{"formula": "MgGeP₂", "sg": "No. 26", "xc": "HSE", "cell volume per atom [Å^3/atom]": 22.1}
{"formula": "Ba(IO3)2", "sg": "C2/c", "xc": "GGA-PBE", "cell volume per atom [Å^3/atom]": 19.8}
{"formula": "LiSiB", "sg": "F-43m", "xc": "r²SCAN", "cell volume per atom [Å^3/atom]": 10.4}
{"formula": "CoNiF₆", "sg": "No. 14", "xc": "r2SCAN+U", "cell volume per atom [Å^3/atom]": 11.2}
{"formula": "CaAl2Si2", "sg": "P-3m1", "xc": "r2SCAN+rVV10", "cell volume per atom [Å^3/atom]": 20.9, "experiment": "volume 21.11 Å³/atom (diffraction)"}
{"formula": "Au₃AgO₄", "sg": "No. 12", "xc": "vdW-DF3-opt2", "cell volume per atom [Å^3/atom]": 15.5}
{"formula": "Bi₂GeO₅", "sg": "No. 36", "xc": "r2SCAN+rVV10", "cell volume per atom [Å^3/atom]": 14.3, "experiment": "volume 14.46 Å³/atom (diffraction)"}
{"formula": "ScSmRb₂Te₄", "sg": "No. 166", "xc": "GGA-PBEsol", "cell volume per atom [Å^3/atom]": 35.1}
{"formula": "Ca₄SbPO", "sg": "No. 107", "xc": "r2SCAN+rVV10", "cell volume per atom [Å^3/atom]": 23.6}
{"formula": "Cu₃Na₁₂Se₈", "sg": "No. 119", "xc": "r2SCAN+rVV10", "cell volume per atom [Å^3/atom]": 24.7}
{"formula": "NbAg₂CsO₄", "sg": "No. 121", "xc": "HSE", "cell volume per atom [Å^3/atom]": 18.2}
{"formula": "MoCa₃O₆", "sg": "No. 148", "xc": "r²SCAN", "cell volume per atom [Å^3/atom]": 13.8}